Computed values

crystal	space group	system	measured	method	volume [Å³ per atom]
δ-TiH2	Fm-3m	-	volume 7.25 Å³/atom (diffraction)	PET-OMat-S (machine-learned potential)	7.2
Ba2Au3Sb3O8	R32	-	-	SevenNet-0 (machine-learned potential)	17.0
demicheleite-(Br) (BiSBr)	-	-	volume 26.00 Å³/atom (diffraction)	r²SCAN+D3(BJ)	27.4
TlInP2	R3m	+1% biaxial strain in the (11-20) plane	-	MACE-MPA-0+D3(BJ) (machine-learned potential)	26.7